Computed values

* Zr3CAs (No. 63): r2SCAN+rVV10 cell volume per atom 17.2 Å³ per atom
* Li3CuCl4 (R3m): MACE-MPA-0 (machine-learned potential) cell volume per atom 21.2 Å³ per atom
* CoPtAl2 (P21): HSEsol cell volume per atom 13.3 Å³ per atom
* AlNi2Si2Ge (No. 4): r²SCAN cell volume per atom 13.4 Å³ per atom
* Zn2Hg3Se2Te3 (No. 8): Stillinger-Weber (force field) cell volume per atom 28.9 Å³ per atom
* orthorhombic CrErO3: rigid-ion Morse (force field) cell volume per atom 11.1 Å³ per atom; vs experiment: volume 10.83 Å³/atom (diffraction)
* B19 PtNb: r²SCAN cell volume per atom 16.2 Å³ per atom
* AlGa3As3Sb (No. 160): r²SCAN cell volume per atom 24.3 Å³ per atom
* CoPS (No. 14): r2SCAN+rVV10 cell volume per atom 13.3 Å³ per atom
* In6Ni3Pd (No. 156): r²SCAN cell volume per atom 18.2 Å³ per atom
* SnPbBiLaO6 (No. 146): OFR2 cell volume per atom 15.4 Å³ per atom
* K2Sb2STe2Se (No. 1): HSE cell volume per atom 37.4 Å³ per atom
* Fe2Pt2Pd5 (C2/m): MACE-MPA-0 (machine-learned potential) cell volume per atom 14.9 Å³ per atom
* Zn2SrF6 (No. 162): BEEF-vdW cell volume per atom 15.1 Å³ per atom
* AlLuO3 (No. 221): HSE cell volume per atom 9.8 Å³ per atom
* BaIn3Bi2 (C2/m): PET-OMat-S (machine-learned potential) cell volume per atom 34.1 Å³ per atom
* ZnCd3S3Te (No. 6): DFT-LDA cell volume per atom 24.4 Å³ per atom
* SnGeSeTe (No. 6): r2SCAN+rVV10 cell volume per atom 28.0 Å³ per atom
* PbSe (No. 194): GGA-PBEsol cell volume per atom 28.5 Å³ per atom; vs experiment: PbSe (Fm-3m): volume 28.45 Å³/atom (120 K, diffraction)
* L21 AlCu2Ti: GGA-PBEsol cell volume per atom 13.2 Å³ per atom; vs experiment: volume 13.66 Å³/atom (diffraction)
* CuPdBaSi (No. 160): GGA-PBEsol cell volume per atom 21.8 Å³ per atom
* Li2BeSn (F-43m): MACE-MPA-0 (machine-learned potential) cell volume per atom 14.6 Å³ per atom
* TaLaSrBaO6 (No. 8): MS0 cell volume per atom 15.7 Å³ per atom
* Sc3AsTe3 (No. 11): GGA-PBEsol cell volume per atom 25.5 Å³ per atom